Computed values

According to DFT (PBEsol), Ca2GaTaN4 [P4mm, no. 99] (cell parameters taken from Sr2GaTaN4) has a mean nearest-neighbour distance of 2.054 Å and an avg. 1NN shell distance (Ca site) of 2.619 Å.
According to MACE-MPA-0 (machine-learned potential), Fe2PtPd [P4/mmm, no. 123] ((100) in-plane biaxial strain of -3%) has a strain-induced change in total energy of 18.76 meV atom⁻¹ and a mean in-plane stress σ∥ (positive = tensile) of -7.623 GPa.
According to DFT (r2SCAN), cubic dimagnesium stannide has a volume per atom of 26 Å³ per atom. When Mg2Sn (Fm-3m) is measured, the volume is 25.80 Å³/atom (diffraction).
According to DFT (PBE), tetragonal rutile tin(IV) oxide has a bulk modulus of 153 GPa. Experimentally, it has a bulk modulus of 212.3 GPa (single crystal, 298 K, ultrasonic pulse superposition).
At the DFT (PBE) level, TaWMoRu [F-43m] shows a heat of formation of -0.1 eV per atom.
At the AM05 level, NiIn2 [Fm-3m, no. 225] shows a mean density of states in a window of roughly ±0.2 eV centred on EF of 0.452 states/eV per atom, a ⟨vF⟩ of 9.475 10⁵ m/s, an arithmetic mean of the Voigt and Reuss shear moduli of 37.94 GPa, a Young's modulus (Voigt–Reuss–Hill average) of 99.82 GPa, a second-order elastic constant C11 of 150.9 GPa and a second-order elastic constant C12 of 59.72 GPa.
At the SevenNet-0+D3(BJ) (machine-learned potential) level, WMoS2Te2 [P3m1] (-1.5% biaxial strain in the (0001) plane) shows a volume per atom of 20 Å³ per atom.
At the r2SCANh level, Mg5ZnS6 [Cmmm] shows a computed band-gap energy of 2.5 eV.
At the MACE-MPA-0 (machine-learned potential) level, W3MnCo4P4 [Pm, no. 6] ((010) in-plane biaxial strain of +1.6%) shows a strain-induced change in total energy of 5.789 meV atom⁻¹ and a mean in-plane stress σ∥ (positive = tensile) of 4.748 GPa.
According to MEAM (force field), Co7Cu3 [Amm2, no. 38] (under uniaxial strain of +1% in the [010] direction) has a volume per atom of 11 Å³ per atom.
According to PET-OMAD-S (machine-learned potential), L12 Pd3Au ((110) in-plane biaxial strain of -2%) (remark: without LO-TO splitting) has a highest-frequency Γ mode without LO–TO splitting of 223 cm⁻¹.
At the DFT (PBE) level, TaMo3Se8 [Imm2, no. 44] (remark: doubtful: it includes the strain energy of another functional's geometry) shows a heat of formation of -0.7 eV per atom.
At the DFT (PBE) level, silicon(IV) oxide [Ima2, no. 46] shows an electron effective mass m* of 1.23 m₀. In experiments on SiO2 (amorphous), the electron mass is 0.5 m_e (film, tunnelling effective mass, thermally grown thin oxide, Fowler-Nordheim tunnelling).
At the Tersoff (force field) level, wurtzite SiGe [P63mc] (-2.25% uniaxial strain along [1-100]) shows a softest optical mode frequency at q = 0 (negative if unstable) of 126.8 cm⁻¹.
According to DFT (PBE), K2PbSiTe4 [C2/m] (-0.75% biaxial strain in the (001) plane) has a volume per atom of 34 Å³ per atom.
At the DFT (PBEsol) level, SrZrPd2Bi2 [R3m, no. 160] shows a lattice constant a of 4.645 Å, a cell length c of 23.91 Å, a crystal density of 9.029 g/cm^3, a mean nearest-neighbour distance of 2.759 Å, a minimum distance from Pd to its nearest neighbors of 2.604 Å and a distance from palladium to the furthest atom in its first coordination sphere of 3.130 Å.